## FeNi$_{5}$O$_{6}$ [C2/m], +2% biaxial strain parallel to (001)
DFT-PBE results
remark: not the ground state; doubtful
D(E) averaged from about 0.4 eV below to about 0.4 eV above E$_{F}$: 0.598 states/eV per atom
near-E$_{F}$ spin polarization: -52.52 %
E$_{strain}$: 5.227 meV/atom

## Ru$_{11}$W [R32]
DFT-PBE results
D(E) averaged from about 0.4 eV below to about 0.4 eV above E$_{F}$: 0.904 states/eV per atom

## SrScCu10 [P6/mmm], at 4 GPa
DFT-r2SCAN results
D(E) averaged from about 0.4 eV below to about 0.4 eV above E$_{F}$: 0.455 states/eV per atom

## Nb2CN [Amm2]
DFT-PBE results
D(E) averaged from about 0.4 eV below to about 0.4 eV above E$_{F}$: 0.417 states/eV per atom

## CHf$_{4}$S$_{5}$Zr$_{2}$ [Cm]
DFT-PBEsol results
D(E) averaged from about 0.4 eV below to about 0.4 eV above E$_{F}$: 0.409 states/eV per atom

## CoMnP [Pnma]
LDA (VWN) results
D(E) averaged from about 0.4 eV below to about 0.4 eV above E$_{F}$: 0.631 states/eV per atom
near-E$_{F}$ spin polarization: -14.98 %
max. atomic spin moment m$_{s}$: 2.468 μ_B

## C$_{5}$Hf$_{5}$O$_{2}$ [C2/m], cell parameters taken from Hf$_{5}$N$_{5}$O$_{2}$
DFT-PBE results
D(E) averaged from about 0.4 eV below to about 0.4 eV above E$_{F}$: 0.219 states/eV per atom

## Cl [Fmmm], pressurized to 2 GPa
DFT (LDA) results
D(E) averaged from about 0.4 eV below to about 0.4 eV above E$_{F}$: 0.439 states/eV per atom
highest Γ-point phonon frequency of the simulation cell: 378.2 cm^-1

## Ge$_{6}$PbSi$_{5}$ [P3m1], uniaxial strain ∥ [0001]: -1.5%
AM05 results
D(E) averaged from about 0.4 eV below to about 0.4 eV above E$_{F}$: 0.112 states/eV per atom

## N$_{6}$Ti$_{3}$V$_{2}$Zr [Pmm2], -1.6% biaxial strain parallel to (001)
DFT-PBE results
D(E) averaged from about 0.4 eV below to about 0.4 eV above E$_{F}$: 0.550 states/eV per atom

## Co$_{4}$Cu$_{3}$FeMn$_{4}$Ni$_{4}$ [I4mm]
DFT-r2SCAN results
D(E) averaged from about 0.4 eV below to about 0.4 eV above E$_{F}$: 0.681 states/eV per atom
near-E$_{F}$ spin polarization: -41.22 %
max. atomic spin moment m$_{s}$: 3.360 μ_B

## HfN$_{2}$Zr [Fdd2]
DFT-r2SCAN results
D(E) averaged from about 0.4 eV below to about 0.4 eV above E$_{F}$: 0.238 states/eV per atom

## BiGeTe$_{2}$ [C2/m]
PW91 results
D(E) averaged from about 0.4 eV below to about 0.4 eV above E$_{F}$: 0.461 states/eV per atom

## TaNb3O8 [C2/m], at 15 GPa
DFT-PBEsol results
D(E) averaged from about 0.4 eV below to about 0.4 eV above E$_{F}$: 0.402 states/eV per atom

## F$_{2}$GeNi$_{2}$O$_{4}$ [Pnma]
DFT-PBEsol results
D(E) averaged from about 0.4 eV below to about 0.4 eV above E$_{F}$: 0.364 states/eV per atom
near-E$_{F}$ spin polarization: 66.05 %
max. atomic spin moment m$_{s}$: 0.756 μ_B

## AlC$_{2}$Ti$_{3}$ MAX phase, -3% biaxial strain parallel to (0001)
DFT-PBE results
remark: doubtful: the average over energy may be far from the value at the Fermi level itself, and can even change the other way
D(E) averaged from about 0.4 eV below to about 0.4 eV above E$_{F}$: 0.352 states/eV per atom

## Co$_{4}$Fe$_{2}$MnNi$_{5}$ [Pmmm], pressurized to 8 GPa
AM05 results
D(E) averaged from about 0.4 eV below to about 0.4 eV above E$_{F}$: 1.079 states/eV per atom
near-E$_{F}$ spin polarization: -9.80 %
max. atomic spin moment m$_{s}$: 2.633 μ_B

## HV$_{2}$ [I4$_{1}$/amd]
DFT-PBEsol results
D(E) averaged from about 0.4 eV below to about 0.4 eV above E$_{F}$: 0.713 states/eV per atom

## Cd$_{2}$SeTe [Cm]
DFT-PBEsol results
D(E) averaged from about 0.4 eV below to about 0.4 eV above E$_{F}$: 0.299 states/eV per atom

## Mn$_{6}$ScSn$_{6}$ [P6/mmm]
DFT (LDA) results
D(E) averaged from about 0.4 eV below to about 0.4 eV above E$_{F}$: 0.656 states/eV per atom
near-E$_{F}$ spin polarization: -9.12 %
max. atomic spin moment m$_{s}$: 2.191 μ_B
observed: ordered moment = 2.19 μB (for Mn, 2 K, neutron diffraction)

## Pb3C2Ge [Pm]
DFT-PBE results
D(E) averaged from about 0.4 eV below to about 0.4 eV above E$_{F}$: 0.212 states/eV per atom

## CoNi3Si8 [Cmmm]
DFT (LDA) results
D(E) averaged from about 0.4 eV below to about 0.4 eV above E$_{F}$: 0.214 states/eV per atom

## C$_{4}$Fe$_{3}$ [Fd-3m]
DFT-PBE results
D(E) averaged from about 0.4 eV below to about 0.4 eV above E$_{F}$: 0.764 states/eV per atom
near-E$_{F}$ spin polarization: 20.64 %
max. atomic spin moment m$_{s}$: 1.441 μ_B

## MnS$_{2}$ [Pa-3], ferromagnetic configuration
DFT-r2SCAN results
remark: doubtful: the average over energy may be far from the value at the Fermi level itself, and can even change the other way
D(E) averaged from about 0.4 eV below to about 0.4 eV above E$_{F}$: 0.314 states/eV per atom